Computed values

With r2SCAN+D3(BJ), we obtain for Ag2CdP2S6 (#15) a heat of formation of -0.5 eV per atom.
With TM, we obtain for ordered Cs0.5Rb1.5TeCl4Br2 (#115) (remark: doubtful: it includes the strain energy of another functional's geometry) a heat of formation of -1.4 eV per atom.
With PBEsol, we obtain for La5SiTe4 (#87) a heat of formation of -1.5 eV per atom.
Calculations on Ag2BiO3 (Pc) with r2SCAN yield a heat of formation of -0.6 eV per atom.
Calculations on ScZr7 (Immm) with HSE06 (remark: doubtful: it includes the strain energy of another functional's geometry) yield a heat of formation of 0.0 eV per atom.
With vdW-DF3-opt2, we obtain for ordered W0.6Mo0.4S1.4Se0.6 (#8) (remark: doubtful: it includes the strain energy of another functional's geometry) a heat of formation of -0.9 eV per atom.
Calculations on Ag12Al5Ga (#189) with r2SCAN+rVV10 yield a heat of formation of 0.0 eV per atom.
With LDA, we obtain for MgZr3Ir2NiAlGa (#6) (remark: doubtful: it includes the strain energy of another functional's geometry) a heat of formation of -0.7 eV per atom.
Calculations on Co3Ni (Pmmn) with r2SCAN+rVV10 yield a heat of formation of 0.0 eV per atom.
With r2SCAN, we obtain for Hg3Mg6SeS5Te3 (P31m) a heat of formation of -1.0 eV per atom.
With r2SCAN, we obtain for Pb5HgTe6 (#12) a heat of formation of -0.4 eV per atom.
With PBEsol, we obtain for Zr8Cu2GaPd (#89) a heat of formation of -0.3 eV per atom.
With OFR2, we obtain for ZrAuIn (#194) (remark: doubtful: it includes the strain energy of another functional's geometry) a heat of formation of -0.5 eV per atom.
Calculations on ordered ZnSi0.25Ge0.75O3 (#146) with PBEsol yield a heat of formation of -1.7 eV per atom.
With r2SCAN, we obtain for Nb5VCoRh (#25) a heat of formation of -0.1 eV per atom.
Measurements on Ti2Ga (P63/mmc) find a formation enthalpy of -117 kJ/mol (give or take 0.015, by high-temperature direct synthesis calorimetry). With PET-OMat-S (machine-learned potential), we obtain for Ti2Ga (#63) a heat of formation of -0.4 eV per atom.